Calculations on Ba3ScS4Cl [No. 140] with DFT (PBE) yield a calculated band-gap energy of 2.56 eV.

Calculations on La2ZnTiO6 [No. 148] with HSE06 hybrid DFT yield a calculated band-gap energy of 4.85 eV. When La2ZnTiO6 (P21/c) is measured, the band gap is 3.9 eV (powder, diffuse reflectance).